Calculated properties

* Ba2BiSb3O8 in Cm: PBEsol+D3 (remark: doubtful) harmonic average of the effective mass of holes over crystal directions 1.608 m₀
* Ba2 Br1 Li1 O6 in Fm-3m: LDA bulk elastic modulus 108 GPa
* Mg1 Se3 Te1 Zn3 in R3m: SOGGA (remark: doubtful: it includes the strain energy of another functional's geometry) heat of formation -0.6 eV atom⁻¹
* Co1 Ga1 U1 in P-62m: SevenNet-l3i5 (machine-learned potential) elastic constant C11 105.5 GPa, elastic constant C12 128.1 GPa, elastic constant C13 121.9 GPa, elastic constant C33 215.7 GPa, elastic constant C44 39.47 GPa
* ZrTaBSn in P3m1, on the lattice of ZrTaCSn: OFR2 mean density of states in a window of roughly ±0.4 eV centred on EF 0.380 states/eV per atom
* C1 In1 Lu3 in Pm-3m, (110) plane strained biaxially by +0.8%: PBEsol mean density of states in a window of roughly ±0.2 eV centred on EF 0.139 states/eV per atom, elastic strain energy 1.649 meV/atom, direction-averaged in-plane stress σip (positive for tension) 1.703 GPa
* Ir8 Ru1 in I4/mmm: GFN1-xTB (tight binding) (remark: without LO-TO splitting) highest Γ-point phonon frequency 136 1/cm
* O2 P2 Se3 Sr2 in C2/m: HSE06 heat of formation -1.5 eV atom⁻¹
* Cd2 Cu2 P1 Sb1 in R3m: PET-OMat-S (machine-learned potential) heat of formation 0.1 eV atom⁻¹
* VTe2 in P63mc, +1.5% biaxial strain in the (0001) plane: r2SCAN+rVV10 (remark: doubtful) atomic volume 27 Å^3/atom; vs experimental value: unstrained VTe2 (C2/m): volume 24.47 Å³/atom (diffraction)
* P6 Pt1 Sr1 in C2/m: vdW-DF heat of formation -0.5 eV atom⁻¹
* HfZr3Co4Fe4In4 in P-43m: r2SCAN heat of formation 0.0 eV atom⁻¹
* LiFeI4 in P2/m, spins ferromagnetic: HSE06 computed VBM–CBM gap 0.9 eV
* ZnN6 in C2, at 2 GPa: TPSSh computed lowest direct bandgap 4.199 eV, median photon energy hν for optical transitions 6.791 eV
* As1 Ge1 Se1 in Pnna, +4.5% axial strain in the [100] direction: PET-MAD-S 1.6+D3(BJ) (machine-learned potential) elastic strain energy 8.091 meV/atom, σ (uniaxial, tension positive) 2.330 GPa
* C8H5ClN4 in P-1: rVV10 (remark: doubtful: the cell isn't fully relaxed) electron effective mass 1.87 m₀
* Ge2 Mo1 Si4 Ti2 in C222, (100) plane strained biaxially by -0.75%: PET-OMAD-S (machine-learned potential) elastic strain energy 1.901 meV/atom, direction-averaged in-plane stress σip (positive for tension) -2.838 GPa
* Bi2 Hg1 Sn1 in Fm-3m, at 1.5 gigapascals: revTPSS computed VBM–CBM gap 0.0 eV
* Ca1 Mn1 P2 V1 in I-4m2: rVV10 (remark: doubtful: it relaxed to a cell whose proportions differ from the given one's by over 8%; without LO-TO splitting) highest Γ-point phonon frequency 366 1/cm
* shandite-type Rh3Pb2S2, (0001) plane strained biaxially by -1.6%: PBEsol atomic volume 18 Å^3/atom
* Co1 Na2 S2 in Ibam: PET-OMat-S (machine-learned potential) atomic volume 20 Å^3/atom
* Al1 Mn1 Nb1 in P63/mmc, spin-polarized, FM: MS0 magnetization M 0.8 Bohr magnetons per atom
* Au1 Hf2 Sb1 Ti4 in Pm: PBEsol mean density of states in a window of roughly ±0.2 eV centred on EF 0.743 states/eV per atom
* Al4 Co1 Ni4 Ru2 in P3m1, sheared by +0.75% between the [11-20] and [1-100] axes: HSE06 mean density of states in a window of roughly ±0.4 eV centred on EF 0.278 states/eV per atom, spin polarisation of the electronic states near the Fermi level -3.71 %, largest atomic spin magnetic moment 1.598 μ_B